Computed values

## AlGaN₂ (P3m1)
r2SCAN+D4 results
calculated band gap: 3.48 eV

## GaIn₃Se₂S₂ (P3m1)
DFT-HSE06 results
calculated band gap: 1.33 eV

## MoWS₄ (P6̄m2)
PBE0@PBE results
calculated band gap: 2.08 eV
lab value: MoWS4 (alloy, P63/mmc): band gap = 1.4 eV (photoluminescence at ambient conditions)

## Ga₂In₂S₃Te, atomically thin sheet
DFT-HSE06 results
calculated band gap: 1.95 eV

## ZrAl₂SrO₆ (Imm2)
DFT-PBEsol results
calculated band gap: 3.45 eV

## Na₃PS₂Se₂ (P2₁)
HSEsol results
calculated band gap: 2.42 eV

## Ti₂PbBaO₆ (Pmm2)
PBEsol0 results
calculated band gap: 3.94 eV

## LiH (Fm3̄m), biaxial ε∥ = -2%, (111) plane
GW (G0W0 from PBE) results
calculated band gap: 4.80 eV